Calculations on alpha-NaFeO2-type KBiSe$_{2}$ with GGA-PBEsol yield a volume of 30 Å³ per atom. In experiments on KBiSe2 (R-3m), the volume is 30.22 Å³/atom (298 K, diffraction).
Calculations on NiSO$_{4}$ in Cmcm with r²SCAN yield a calculated least direct gap of 2.88 eV.
Calculations on potassium oxide (K$_{2}$O$_{2}$) in Cmce with HSE yield a calculated least direct gap of 4.07 eV.
With BLYP, we obtain for double perovskite La$_{2}$MgTiO$_{6}$ a lattice constant a of 5.635 Å, a lattice constant b of 5.730 Å, a lattice constant c of 9.781 Å and a cell angle β of 125.11 degrees. As measured, it has a = 5.564 Å (powder XRD, on the paper's own axes).
With revPBE, we obtain for rock-salt SmS in Fm-3m (4f electrons in the valence) a lattice constant a of 5.880 Å. In the lab, SmS (Fm-3m) shows a = 5.97 Å.
With revPBE, we obtain for C15 NbCr$_{2}$ a volume of 14 Å³ per atom. When it is measured, the volume is 14.13 Å³/atom (diffraction).
With r2SCAN0, we obtain for Ba$_{6}$Al$_{4}$(B$_{6}$O$_{13}$)(B$_{6}$O$_{14}$)(BO$_{3}$)$_{2}$ in P-1 a calculated band gap of 7.3 eV.
Calculations on NaIn(TeO$_{3}$)$_{2}$ in Pbca with HSEsol yield a formation energy of -1.4 eV per atom.
With r2SCAN+D4, we obtain for CeWO$_{4}$Cl in Pc a net magnetic moment of 0.1 μB per atom.
With revPBE+D3, we obtain for Pr$_{2}$Te$_{4}$O$_{11}$ in C2/c a formation energy of -1.8 eV per atom.
Calculations on Ag8SnSe6 in Pmn21 with HSE06+D3 (remark: it relaxed far from the starting structure) yield a calculated band gap of 0.8 eV. Experimentally, it has an optical gap of 0.83 eV (β', 295 K, absorption edge).
Calculations on zinc tungsten oxide (ZnWO$_{4}$) in P2/c (r2SCAN-D4 optimized structure) with r²SCAN (remark: of the electrons alone, at long wavelengths) yield a refractive index of 2.22 and a birefringence of 0.158. Experiment gives ZnWO4 (P2/c) a refractive index of 2.19 (single crystal, at 633 nm).
Calculations on LaAuSb2 in P4/nmm with r2SCAN+D3 yield a formation energy of -0.9 eV per atom.
Calculations on L12 FeNi$_{3}$ in Pm-3m with BLYP yield a bulk modulus of 169 GPa.
With r2SCAN0, we obtain for L12 ScAl$_{3}$ a formation energy of -0.5 eV per atom. Experimentally, ScAl3 (Pm-3m) has a formation enthalpy of -174 kJ/mol (L12 ordered cubic, 300 K).
With rev-vdW-DF2, we obtain for cerium rhodium arsenide (CeRhAs) in Pnma a formation energy of -1.1 eV per atom.
Calculations on K2Mg(CO3)2 in R-3m with RPBE yield an elastic constant C33 of 31.5 GPa, an elastic constant C44 of 11.8 GPa and an elastic constant C66 of 38.2 GPa.
With HSE, we obtain for lanthanum germanide (La$_{5}$Ge$_{3}$) in P6$_{3}$/mcm a spin moment of La of 0.13 μB.
Calculations on rhodochrosite (manganese carbonate) in R-3c, #167 with SCAN yield a volume of 10 Å³ per atom. In experiments on it, the volume is 10.28 Å³/atom (diffraction).
Calculations on YNi$_{2}$B$_{2}$C in I4/mmm with LDA yield an elastic constant C33 of 304 GPa, an elastic constant C44 of 67.7 GPa and an elastic constant C66 of 147 GPa. Measurements on it find a C33 of 256.1 GPa (77 K, ultrasonic phase method), a C44 of 64.4 GPa (single crystal, 300 K, resonant ultrasound spectroscopy) and a C66 of 142 GPa (300 K, ultrasound).
With GGA-PBEsol, we obtain for BaSi2O5 in Pnma (remark: of the electrons alone, at long wavelengths) a refractive index of 1.68 and a birefringence of 0.0332. Experiment gives it a refractive index of 1.617 (sanbornite (β, orthorhombic), at 589 nm, single value for biaxial crystal).
Calculations on cesium mercury tin selenide (Cs$_{2}$HgSn$_{3}$Se$_{8}$) in P2$_{1}$2$_{1}$2$_{1}$ with BEEF-vdW yield a volume of 38 Å³ per atom. When it is measured, the volume is 33.20 Å³/atom (293 K, diffraction).
Calculations on Ba$_{2}$GdNbO$_{6}$ double perovskite in I4/m with HSE06+D3 yield a lattice constant a of 5.919 Å and a lattice constant c of 8.480 Å. Experiment gives Ba2GdNbO6 (I4/m) a = 5.994, c = 8.511 Å (tetragonal).
Calculations on CdI2-type MgI$_{2}$ with HSE06+D3 yield a formation energy of -1.2 eV per atom. Experimentally, it has a formation enthalpy of -364 kJ/mol (298 K).